1. orthorhombic perovskite InLaO3: SevenNet-0+D3(BJ) (machine-learned potential) volume per atom 14.2 Å^3/atom; vs lab value: volume 13.97 Å³/atom (295 K, diffraction)
2. NiCuZn4 in P6/mmm: DFT (PBE) volume per atom 13.3 Å^3/atom
3. HgS2Zn in P3m1, under 2 GPa pressure: Stillinger-Weber (force field) volume per atom 21.8 Å^3/atom
4. As3In8P5 in Pm: SevenNet-l3i5 (machine-learned potential) volume per atom 27.6 Å^3/atom
5. IPSb2 in P3m1, under 6 GPa pressure: r²SCAN+D3(BJ) volume per atom 25.3 Å^3/atom
6. CdI2-type I2Mg: PBE+D3(BJ)+SOC volume per atom 33.6 Å^3/atom; vs lab value: volume 34.18 Å³/atom (150 K, diffraction)
7. lacunar spinel AlMo4S8 in F-43m, +0.75% biaxial strain parallel to (001): MACE-MPA-0 (machine-learned potential) volume per atom 18.3 Å^3/atom; vs lab value: unstrained AlMo4S8 (F-43m): volume 17.65 Å³/atom (diffraction)
8. CaF2-type NiSi2, -0.8% biaxial strain parallel to (110): DFT (PBE) volume per atom 13.3 Å^3/atom; vs lab value: unstrained NiSi2 (Fm-3m): volume 13.17 Å³/atom (diffraction)
9. CoCu3Ni2P3 in Amm2: PET-MAD-S 1.6 (machine-learned potential) volume per atom 11.5 Å^3/atom
10. B1 InN: TPSS volume per atom 12.9 Å^3/atom; vs lab value: InN (P63mc): volume 15.39 Å³/atom (diffraction)
11. GeInO7ScSi in P1, -2.4% biaxial strain parallel to (001): SevenNet-0 (machine-learned potential) volume per atom 12.4 Å^3/atom
12. AuSbSn8 in C222: DFT (PBE) volume per atom 28.3 Å^3/atom
13. rock-salt CTi: rSCAN volume per atom 10.1 Å^3/atom; vs lab value: volume 10.13 Å³/atom (diffraction)
14. InN2Y in P4/mmm: AM05 volume per atom 13.6 Å^3/atom
15. Al2Bi3In in P3m1: LAK volume per atom 36.6 Å^3/atom
16. Ge2SiSn in R3m, -1% biaxial strain parallel to (0001): GFN1-xTB (tight binding) volume per atom 25.2 Å^3/atom